* LaAl2Ge2 in P-3m1: TPSS V/N 22.5 Å³ per atom; vs expt.: volume 22.43 Å³/atom (diffraction)